Simulation summary

Compound, Space group, Case, Theory, Remark, Result, experiment
Mg2Hg2SSeTe2, Cmm2, using the Cd2Hg2SSeTe2 cell parameters, DFT (LDA), -, calculated band gap 0.31 eV, -
V2AlC, R3m, -, r2SCAN+rVV10, -, formation energy -0.60 eV per atom, "V2AlC (P63/mmc): formation enthalpy = -188 kJ/mol, or -0.488 eV per atom (give or take 0.037, at 298 K, from a reaction's equilibrium temperature)"
LuTi2Ga4, I4/mmm, uniaxially strained by +3.6% along [001], DFT-r2SCAN, -, volume 17.5 Å³ per atom, -
In3Al2Sb2As3, R3m, uniaxially strained by -2% along [1-100], r2SCAN0+SOC, -, volume 27.9 Å³ per atom, -
2H-WSe2, -, under +5.4% shear between [11-20] and [0001], GFN1-xTB (tight binding), -, energy relative to the unstrained cell 2.633 meV/atom; shear stress 0.747 GPa, -
galena (PbS), -, uniaxially strained by +3% along [110], r2SCAN+rVV10, -, "energy relative to the unstrained cell 4.609 meV/atom; uniaxial stress, positive in tension 1.896 GPa", -
Au2MgZn, P4/mmm, -, DFT-HSE06, without LO-TO splitting, highest zone-center phonon 249 cm⁻¹, -
KLaTi2O6, C2/m, -, SCAN, doubtful: it includes the strain energy of another functional's geometry, formation energy -3.32 eV per atom, -
Pd2PtAu, P4/mmm, -, PET-OMat-S (machine-learned potential), -, shear modulus (Hill average) 38.81 GPa; Young's modulus (Hill average) 108.3 GPa; elastic constant C11 243.8 GPa; elastic constant C12 118.5 GPa; elastic constant C13 158.0 GPa; elastic constant C33 197.3 GPa, -
TlBiS2, R-3m, -, DFT-r2SCAN, -, lattice constant a 4.121 Å; lattice constant c 22.27 Å; density 7.261 g/cm³; mean distance to the nearest neighbour 2.937 Å; mean distance from Tl to its 6 nearest neighbours 3.205 Å, a = 4.15 Å (rhombohedral)
RuPb2, I4/mcm, at 3 GPa, DFT-HSE06, -, density of states within about 0.2 eV of the Fermi level 0.505 states/eV per atom, -
TiNb2Ga, P4/mmm, -, AM05, doubtful: it includes the strain energy of another functional's geometry, formation energy -0.27 eV per atom, -